compound & space group & case & experimental value & method & remark & result \\
\hline
TiSiO4 & Cmmm & - & - & GGA-PBEsol & - & hole mass (harmonic mean over directions) 1.856 m_e \\
ScInAl2N4 & P3m1 & (11-20) surface, 5.0 Å film & - & r²SCAN & - & calculated band gap 1.54 eV \\
TiBr3 & - & sheet & - & r²SCAN & doubtful & density of states within about 0.4 eV of the Fermi level 0.386 states/eV per atom; spin polarisation near the Fermi level 99.82 % \\
Ca$_{12}$N$_4$AsP$_3$ & Pm & - & - & PET-MAD-S 1.6 (machine-learned potential) & - & transverse speed of sound in a polycrystal 3.881 km/s; elastic Debye temperature 464.5 K \\
WTiO$_4$ & I$\bar{4}$m2 & (100) face, film 7.9 angstroms in thickness & - & r²SCAN & doubtful & density of states within about 0.2 eV of the Fermi level 0.139 states/eV per atom \\
1H-CaAlSi & - & (11$\bar{2}$0) face, film 6.3 angstroms in thickness & bulk CaAlSi (P-6m2): band gap 0 eV (a metal, no gap) & PBE+D3 & - & calculated band gap 0.00 eV \\
antifluorite Mg$_2$Ge & - & neutral germanium-on-magnesium antisite, 24-atom simulation cell, Ge-rich chemical potentials & - & r²SCAN & - & formation energy 1.14 eV \\
MnP-type PdSi & Pnma & - & - & AM05 & - & density of states within about 0.2 eV of the Fermi level 0.287 states/eV per atom \\